| Crystal | Space group | Method | Atomic volume [Å^3/atom] | observed |
|---|---|---|---|---|
| Co11Pb5 | Pm-3m | DFT (LDA) | 13.7 | - |
| PdBaAs | P6̄m2 | PET-MAD-S 1.6 (machine-learned potential) | 26.2 | - |
| FrLi2P | Pmmn | DFT-PBEsol | 24.8 | - |
| SnSi₄Ge₄C | Cm | DFT-PBEsol | 19.8 | - |
| Sn3Ge3Si5C | Cm | DFT-r2SCAN | 22.2 | - |
| VPdAu | C2/c | PET-OMat-S (machine-learned potential) | 15.2 | - |
| Hf4CuAg3Ge8 | I-42m | DFT-PBEsol | 17.0 | - |
| V₂O₃ | C2/m | DFT-r2SCAN | 9.5 | V2O3 (R-3c): volume = 9.91 Å³/atom (diffraction) |